Simulation summary

1. ordered Hf0.5Zr0.5O2 (P21/m), (010)-oriented surface, 7.2 Å thick film: DFT (LDA) EA 2.71 eV
2. Ga2NP (P3m1), (11-20)-oriented surface, 3.6 Å thick film: DFT (PBEsol) EA 3.15 eV
3. GaN3Sc2 (Cmc21), (100)-oriented surface, 16.1 Å thick film: DFT (r2SCAN) EA 1.67 eV
4. ordered Zr0.5Ti0.5NI (Pmm2), two-dimensional structure, 1 layer thick: PBE+D3(BJ) (remark: doubtful) EA 4.96 eV
5. wurtzite cadmium telluride (P63mc), (10-10)-oriented surface, 11.9 Å thick film: PBE0@PBE EA 3.52 eV; vs expt.: CdTe (zinc blende, F-43m): electron affinity = 4.3 eV
6. ordered In0.5Ga0.5P0.5Sb0.5 (P3m1), (11-20)-oriented surface, 6.3 Å thick film: DFT (r2SCAN) EA 4.64 eV
7. 1T-HfS2 (P-3m1), sheet, 3 layers: HSE06@PBE EA 4.84 eV
8. ordered GaP0.4As0.4Sb0.2 (I-4m2), (100)-oriented surface, 4.0 Å thick film: DFT (PBE) EA 3.83 eV
9. gallium antimonide, (11-20)-oriented film, approximately 8 Å thick, with As on the outermost Sb sites: PBE+D4 EA 3.64 eV
10. AsCd2I (R3m), (11-20)-oriented surface, 9.0 Å thick film: DFT (PBEsol) EA 4.00 eV
11. cadmoselite (cadmium selenide), (10-10)-oriented surface, 7.5 Å thick film: DFT (PBE) EA 4.26 eV; vs expt.: CdSe (P63mc): electron affinity = 4.87 eV (photoemission ionisation energy minus band gap)
12. CaI8Pb3 (P-3m1), two-dimensional structure, 2-layer: PBE+D3(BJ) EA 3.58 eV